DFT results

HSE06+D3 predicts that delafossite copper gallium oxide (space group #166) has a theoretical least direct gap of 3.96 eV. In the lab, CuGaO2 (Pna21) shows a band gap of 1.47 eV (powder, diffuse reflectance absorption edge).
BEEF-vdW gives YBCO (Ba2YCu3O7) an elastic constant C33 of 129 GPa, an elastic constant C44 of 46.6 GPa and an elastic constant C66 of 79.3 GPa.